Computed values

## Ga₂GeSe (space group No. 122), P = 6 GPa
DFT (r2SCAN) results
calculated smallest direct gap: 1.368 eV

## Zn₂Mg₂S₃Se (space group No. 156), uniaxial strain ε = -1% along [112̄0]
DFT (PBEsol) results
calculated smallest direct gap: 1.781 eV

## emplectite BiCuS₂, uniaxial strain ε = -2.4% along [001]
DFT (PBEsol) results
calculated smallest direct gap: 0.556 eV
observed: unstrained BiCuS2 (Pnma): band gap 1.65 eV

## TlKI₂ (space group No. 160), ε = +4.5% along [112̄0], all other strain components zero
AM05 results
calculated smallest direct gap: 2.880 eV

## B1 gallium(III) nitride, ε = +2% along [001], all other strain components zero
r2SCAN0 results
calculated smallest direct gap: 4.782 eV
observed: unstrained GaN (P63mc): band gap 3.44 eV (direct)

## double perovskite strontium aluminum tantalate (space group No. 225), +2% biaxial strain parallel to (110)
r2SCANh results
calculated smallest direct gap: 4.824 eV

## Zn₂CdMg₂Se₅ (space group No. 160), +1.5% equibiaxial strain in (0001), other strain components zero
GW (G₀W₀@r2SCAN) results
calculated smallest direct gap: 2.367 eV

## Ag₃SbSe₃ (space group No. 161), in the Ag₃SbS₃ lattice
HISS+SOC results
calculated smallest direct gap: 1.719 eV

## Au3PS4 (space group P-43m)
hybrid DFT (HSE06) results
remark: doubtful
calculated smallest direct gap: 1.342 eV

## KGeBi (space group R3m), on the lattice of KGeSb
hybrid DFT (HSE06) results
calculated smallest direct gap: 0.480 eV

## Cu2ZnSnS3Se (space group P1), +2% uniaxial strain along [010]
evGW@r2SCAN results
calculated smallest direct gap: 0.587 eV

## ZnCd₄Te₅ (space group No. 160)
TPSSh results
calculated smallest direct gap: 1.457 eV
observed: ZnCd4Te5 (alloy, F-43m): band gap 1.57 eV (300 K, optical transmission cut-on)

## stannite-type InZn₂CuS₄, uniaxial strain ε = +1.6% along [110]
WC results
calculated smallest direct gap: 0.630 eV

## GeBi₄Te₇ (space group No. 164), -3% biaxial strain parallel to (0001)
hybrid DFT (HSE06) results
calculated smallest direct gap: 1.172 eV
observed: unstrained GeBi4Te7 (P-3m1): band gap 0.21 eV (powder, temperature dependence of resistivity in the intrinsic region)

## Ba2ZnF6 (space group P-3m1)
DD-PBE0 results
calculated smallest direct gap: 10.87 eV

## SnZn₂Se₄ (space group No. 82), P = 3 GPa
hybrid DFT (HSE06) results
calculated smallest direct gap: 1.827 eV

## MgHgS2 (space group P3m1), +2.25% uniaxial strain along [1-100], other dimensions held
hybrid DFT (HSE06) results
calculated smallest direct gap: 1.431 eV
energy relative to the unstrained cell: 3.270 meV/atom
uniaxial stress, positive in tension: 1.903 GPa

## SrLiP (space group No. 187), +2.4% equibiaxial strain in (112̄0), other strain components zero
AM05 results
calculated smallest direct gap: 1.048 eV

## InAgMg₂Se₄ (space group No. 8)
hybrid DFT (HSE06) results
calculated smallest direct gap: 1.140 eV

## 1T-hafnium disulphide (space group No. 164), +1.5% equibiaxial strain in (0001), other strain components zero
rev-vdW-DF2 results
calculated smallest direct gap: 1.805 eV

## CrCu₂S₄ (space group No. 121), P = 2 GPa
hybrid DFT (HSE06) results
calculated smallest direct gap: 1.433 eV

## InAlN2 (space group P3m1), -1.5% uniaxial strain along [0001]
mBJ results
calculated smallest direct gap: 1.631 eV
observed: Al0.5In0.5N (alloy, wurtzite, P63mc): optical gap 2.56 eV (film, sputtered on sapphire, degenerate n-type 10^20-10^21 cm-3, Burstein-Moss shifted)

## Li₂NaRbTe₂ (space group No. 99)
hybrid DFT (HSE06) results
calculated smallest direct gap: 2.662 eV

## Al₃GaInN₅ (space group No. 160)
hybrid DFT (HSE06) results
calculated smallest direct gap: 2.257 eV